First-principles data

Q: What does PBEsol give for Ba1 O6 Sr1 Zr2 [Amm2] (-1% (100) biaxial strain)?
A: The unit-cell parameter a is 8.351 angstrom, the b is 5.819 angstrom, the unit-cell edge length c is 5.835 angstrom, the mass density is 5.896 g/cm³, the nearest-neighbor distance averaged over all atoms is 2.210 angstrom and the distance from barium to the closest atom in its first coordination shell is 2.885 angstrom.

Task: estimate the HSE06 result for Ba2 I6 Sr1 [P6̄2m].
Answer: unit-cell parameter a 9.164 angstrom, unit-cell edge length c 5.045 angstrom, mass density 5.086 g/cm³, nearest-neighbor distance averaged over all atoms 3.535 angstrom, distance from barium to the closest atom in its first coordination shell 3.497 angstrom and distance from barium to the furthest atom in its first coordination sphere 3.754 angstrom

Task: estimate the r²SCAN result for Cu4 La4 O4 S1 Se3 [P4mm] (ε_[110] = +0.8%, uniaxial).
Answer: unit-cell parameter a 5.734 angstrom, unit-cell edge length c 8.698 angstrom, mass density 6.635 g/cm³, nearest-neighbor distance averaged over all atoms 2.395 angstrom, distance from lanthanum to the closest atom in its first coordination shell 2.365 angstrom and distance from lanthanum to the furthest atom in its first coordination sphere 2.384 angstrom

Q: What does r2SCAN+rVV10 give for NbMo3SSe7 [P3m1] (-1.6% biaxial strain in the (0001) plane)?
A: The unit-cell parameter a is 3.274 angstrom, the unit-cell edge length c is 26.06 angstrom, the mass density is 6.628 g/cm³, the nearest-neighbor distance averaged over all atoms is 2.515 angstrom, the distance from niobium to the closest atom in its first coordination shell is 2.562 angstrom and the distance from niobium to the furthest atom in its first coordination sphere is 2.564 angstrom.

Task: estimate the PBEsol result for TlInSn2Bi2 [Cm].
Answer: unit-cell parameter a 11.77 angstrom, b 13.55 angstrom, unit-cell edge length c 10.34 angstrom, mass density 9.520 g/cm³, nearest-neighbor distance averaged over all atoms 3.326 angstrom and interaxial angle β in the conventional cell 124.5 degrees

Q: What does r²SCAN give for MgCdCu3Ga [P63mc]?
A: The unit-cell parameter a is 5.068 angstrom, the unit-cell edge length c is 7.862 angstrom, the mass density is 7.540 g/cm³ and the nearest-neighbor distance averaged over all atoms is 2.595 angstrom.

Q: What does r²SCAN give for Co3 Ir3 Mo2 [Pm] (ε_[100] = +1%, uniaxial)?
A: The unit-cell parameter a is 5.393 angstrom, the b is 4.261 angstrom, the unit-cell edge length c is 5.346 angstrom, the mass density is 14.78 g/cm³, the nearest-neighbor distance averaged over all atoms is 2.591 angstrom and the distance from iridium to the closest atom in its first coordination shell is 2.580 angstrom.

Task: estimate the r²SCAN result for Mo3 Sb2 V3 [R32].
Answer: unit-cell parameter a 7.073 angstrom, unit-cell edge length c 8.643 angstrom, mass density 9.101 g/cm³ and nearest-neighbor distance averaged over all atoms 2.564 angstrom

Q: What does r2SCAN+D3(BJ) give for C₅H₅N₃O [P1̄] (P = 6 GPa)?
A: The unit-cell parameter a is 4.751 angstrom, the b is 5.401 angstrom, the unit-cell edge length c is 9.060 angstrom, the mass density is 1.928 g/cm³, the nearest-neighbor distance averaged over all atoms is 1.143 angstrom and the distance from nitrogen to the closest atom in its first coordination shell is 1.010 angstrom.
In the lab, C5H5N3O (P-1) shows a = 5.126, b = 5.71, c = 9.856 Å (100 K, high-resolution powder X-ray diffraction, on the paper's own axes).

Q: What does HSE06+D3 give for bromoform (CHBr₃) [P6₃] (P = 2 GPa)?
A: The unit-cell parameter a is 6.116 angstrom, the unit-cell edge length c is 6.680 angstrom, the mass density is 3.879 g/cm³, the nearest-neighbor distance averaged over all atoms is 1.581 angstrom, the distance from carbon to the closest atom in its first coordination shell is 1.083 angstrom and the distance from carbon to the furthest atom in its first coordination sphere is 1.083 angstrom.

Q: What does r²SCAN give for N2 Sc1 Y1 [C2] (-2% (010) biaxial strain)?
A: The unit-cell parameter a is 5.663 angstrom, the b is 10.11 angstrom, the unit-cell edge length c is 5.659 angstrom, the mass density is 5.287 g/cm³, the nearest-neighbor distance averaged over all atoms is 2.275 angstrom and the distance from yttrium to the closest atom in its first coordination shell is 2.310 angstrom.

Q: What does PBEsol give for DyOF [R-3m]?
A: The unit-cell parameter a is 3.786 angstrom, the unit-cell edge length c is 18.90 angstrom, the mass density is 8.387 g/cm³ and the nearest-neighbor distance averaged over all atoms is 2.304 angstrom.
When it is measured, a = 3.819, c = 19.04 Å (rhombohedral, hexagonal axes). When DyOF (phase not stated) is measured, the density is 8.18 g/cm³.

Task: estimate the r²SCAN result for As2 Cd1 Sn1 [Ama2] (+0.75% (001) biaxial strain).
Answer: unit-cell parameter a 8.753 angstrom, b 8.732 angstrom, unit-cell edge length c 12.02 angstrom, mass density 5.509 g/cm³, nearest-neighbor distance averaged over all atoms 2.612 angstrom and distance from tin to the closest atom in its first coordination shell 2.547 angstrom
Experimentally, unstrained As2 Cd1 Sn1 (chalcopyrite, I-42d) has a density of 5.71 g/cm³ (298 K).

Q: What does HSE06 give for monoclinic BaBiO₃ [C2/m] (ε_[001] = +3%, uniaxial)?
A: The unit-cell parameter a is 10.66 angstrom, the b is 6.068 angstrom, the unit-cell edge length c is 6.368 angstrom, the mass density is 7.883 g/cm³, the nearest-neighbor distance averaged over all atoms is 2.258 angstrom and the distance from oxygen to the closest atom in its first coordination shell is 2.104 angstrom.
In the lab, BaBiO3 (perovskite, C2/m) shows a = 4.354 Å (pseudo-cubic cell parameter of monoclinic crystal, powder x-ray diffraction, on the paper's own axes). In the lab, unstrained BaBiO3 (orthorhombic) shows a density of 7.88 g/cm³.

Q: What does PBEsol give for Cu1 Ni3 Pt4 [P4/mmm]?
A: The unit-cell parameter a is 2.695 angstrom, the unit-cell edge length c is 14.27 angstrom, the mass density is 16.35 g/cm³, the nearest-neighbor distance averaged over all atoms is 2.602 angstrom, the distance from nickel to the closest atom in its first coordination shell is 2.592 angstrom and the distance from nickel to the furthest atom in its first coordination sphere is 2.695 angstrom.

Task: estimate the r²SCAN result for Ag4 Mg1 Ti1 [Cmmm] (ε_[100] = +1.5%, uniaxial).
Answer: unit-cell parameter a 4.878 angstrom, b 8.780 angstrom, unit-cell edge length c 4.836 angstrom, mass density 8.076 g/cm³, nearest-neighbor distance averaged over all atoms 2.817 angstrom and distance from silver to the closest atom in its first coordination shell 2.811 angstrom